Computed values

Crystal	Symmetry	Case	Functional	Remark	Result	measured
AgBiSeTe	R3m, no. 160	-	revPBE+D3(BJ)	doubtful: the k-points may have missed a band edge, or a crossing of bands	mean electron mass 0.34 m_e	-
cubic BaZrO3	-	under an applied pressure of 1.5 GPa	GW (G₀W₀@PBE)	-	calculated band gap 4.54 eV	BaZrO3 (perovskite, Pm-3m) at ambient pressure: band gap = 5.0 eV (powder, optical spectroscopy)
SnSi3 (tin silicide)	C2/m, no. 12	-	DFT (PBE)	-	volume 23.7 Å³/atom	-
demicheleite-(Cl) (BiSCl)	Pnma, no. 62	-1% biaxial strain parallel to (001)	DFT-LDA	-	volume 24.2 Å³/atom	unstrained BiSCl (Pnma): volume = 25.79 Å³/atom (diffraction)